Compound; Space group; Case; experiment; Theory; Remark; Result
rhombohedral Nb5C2N3; R-3m; biaxial ε_∥ = +0.5%, (10-10) plane; -; GGA-PBE; -; theoretical band-gap energy 0.00 eV
tetragonal Al3As2Sb; I-4m2; -; -; PET-OMAD-S (machine-learned potential); -; lowest zone-center optical phonon frequency (negative if imaginary) 69.33 cm-1
cubic perovskite SrNbO3; Pm-3m; -; -; GGA-PBEsol; -; "G_H 89.22 GPa; VRH Young's modulus 231.4 GPa; elastic stiffness coefficient c11 385.3 GPa; elastic stiffness coefficient c12 91.73 GPa; elastic stiffness coefficient c44 63.18 GPa; Poisson's ratio from the Hill-averaged bulk and shear moduli 0.297"
MoTe2; P21/m; +3% biaxial strain in the (001) plane, other dimensions held; MoTe2 (1T', P21/m): optical gap 0.06 eV (monolayer, mechanically exfoliated, approximate, FTIR absorption); LDA; -; theoretical band-gap energy 0.00 eV
cubic TiV2 intermetallic; Fd-3m; -; -; LDA; without LO-TO splitting; maximum zone-center phonon frequency (no LO-TO splitting) 347 cm-1
monoclinic sodium lead oxide (Na2PbO2); C2/c; in the Ag2PbO2 lattice; -; r²SCAN; -; "average nearest-neighbour interatomic distance 2.111 angstrom; ⟨d⟩ from the Na site to its 2 NNs 2.105 angstrom"
rhombohedral PdCoOSe; R3m; -0.75% uniaxial strain parallel to [0001]; -; GGA-PBEsol; -; "average DOS within approximately ±0.2 eV of the Fermi level 0.677 states/eV per atom; average Fermi velocity 2.065 10⁵ m/s; elastic strain energy 0.570 meV atom⁻¹; uniaxial tensile stress (negative in compression) -2.182 GPa"
monoclinic tantalum niobium phosphide (TaNb3P4); Cc; Cc-type order, 50% pairs of dissimilar atoms; -; WC; doubtful: it includes the strain energy of another functional's geometry; E_form -1.08 eV atom⁻¹
monoclinic SnSi2GeO8; P2; -; -; MACE-MPA-0 (machine-learned potential); -; E_form -2.18 eV atom⁻¹
trigonal In2Ga2Se3Te; P3m1; -; -; LDA; without LO-TO splitting; maximum zone-center phonon frequency (no LO-TO splitting) 268 cm-1
orthorhombic lanthanum yttrium aluminum oxide (La2YAl3O9); Cmmm; biaxial ε_∥ = +1.6%, (001) plane; -; MACE-MPA-0 (machine-learned potential); -; volume 11.0 A^3/atom
beta-BaCu2S2; -; -2% uniaxial strain parallel to [100]; unstrained BaCu2S2 (Pnma): volume 19.67 Å³/atom (diffraction); PET-MAD-S 1.6 (machine-learned potential); -; volume 18.8 A^3/atom